compound, symmetry, system, experiment, functional, remark, result
YCu2Ge2, I4/mmm, -, -, DFT (PBEsol), -, phonon-limited resistivity at 300 K along the best direction 12.06 μΩ cm; ratio of the highest to the lowest resistivity by direction 1.04; phonon-limited resistivity at 77 K by Ziman's formula 2.09 μΩ cm; rise of the phonon-limited resistivity with temperature at 300 K 0.36 % per K; Drude lifetime of the electrons at 300 K 16.4 fs; plasma energy in PBEsol 4.91 eV
anti-CdCl2-type Cs2O, R-3m, -, band gap = 2.0 eV (n-type), an optimally tuned hybrid with spin-orbit coupling, -, computed band gap 2.63 eV
KBiF6, Pmn2_1, -, -, r2SCAN+rVV10, -, density 4.36 g/cm³; cohesive energy 3.50 eV/atom
Tb3Pd4In, P4/mmm, -, -, r2SCAN meta-GGA, 4f moments left out, net moment 0.00 μB/atom
Cs2LiRhF6, Fm-3m, -, -, r2SCAN+rVV10, -, energy of formation -2.67 eV/atom
TlBAs2, I-42d, -, -, "r2SCAN, harmonic", -, "lowest optical phonon at Γ (negative if imaginary) by r2SCAN 55 cm⁻¹; highest phonon at Γ without the LO shift by r2SCAN 552 cm⁻¹; lowest phonon among the waves that double the cell (negative if imaginary) by r2SCAN 42 cm⁻¹; most imaginary phonon (negative, or 0 if there is none) by r2SCAN 0 cm⁻¹; top of the phonon spectrum by r2SCAN 563 cm⁻¹; mean phonon frequency by r2SCAN 241 cm⁻¹"
RbHClF, Cm, -, -, r2SCAN meta-GGA, -, "electronic permittivity 1.97; lowest optical vibration at Γ 77 cm⁻¹; highest vibration at Γ, with the longitudinal shift 2798 cm⁻¹; mean frequency of the polar vibrations 104 cm⁻¹"
KCuS, Pnma, -, -, HSE06 hybrid DFT, -, computed band gap 3.00 eV
ThZrBr8, C2, -, -, r2SCAN+rVV10, -, volume 34.5 Å³/atom
H2B2P2O7, C2/c, gap: G0W0, -, the Bethe-Salpeter equation (on r2SCAN's bands), -, binding energy of the lowest singlet exciton by the Bethe-Salpeter equation 1.481 eV; height of the first bright exciton above the lowest singlet 28 meV; separation of the lowest singlet from the first that isn't dark 0.000 meV; total oscillator strength of the first bright exciton 0.17 per nm³; best-polarised oscillator strength of the first bright exciton 0.5 per nm³; height of the lowest singlet exciton above the lowest triplet 241.1 meV
SbAs, P63mc, -, "SbAs (alloy, R3m): electronic permittivity = 41.6 (Drude fit to room-temperature infrared reflectivity)", HSE06+D3, -, "electronic permittivity 9.31; lowest optical vibration at Γ -23 cm⁻¹; highest vibration at Γ, with the longitudinal shift 265 cm⁻¹"
Li3Sc(BO3)2, P1, -, -, r2SCAN meta-GGA, -, "electronic permittivity 3.01; lowest optical vibration 95 cm⁻¹; highest vibration at Γ, with the longitudinal shift 1406 cm⁻¹; polar coupling factor 1/ε∞ − 1/ε0 0.259"
CsInMo2O8, R-3, temperature: 300, -, "Boltzmann equation in PET-MAD, on a structure that the potential relaxed and DFT didn't", -, "mean lattice thermal conductivity at 300 K by the Boltzmann equation in a learned potential 1.20 W/(m K); lattice thermal conductivity in its best direction at 300 K by the Boltzmann equation in a learned potential 1.47 W/(m K); lattice thermal conductivity in its worst direction at 300 K by the Boltzmann equation in a learned potential 0.67 W/(m K); ratio of the best direction's lattice thermal conductivity to the worst's at 300 K by the Boltzmann equation in a learned potential 2.19; mean lattice thermal conductivity with one isotope of each element at 300 K by the Boltzmann equation in a learned potential 1.21 W/(m K); mean width of the phonons, as a share of their frequency, at 300 K by the Boltzmann equation in a learned potential 5.6 %"
ZrSb2S5, C2/m, -, -, r2SCAN+rVV10, -, volume 25.5 Å³/atom
HfSnS3, Cmc21, -, -, r2SCAN+rVV10, -, computed least direct gap 1.41 eV
Li6GeBr8, Fm-3m, -, -, r2SCAN+rVV10, -, computed least direct gap 3.62 eV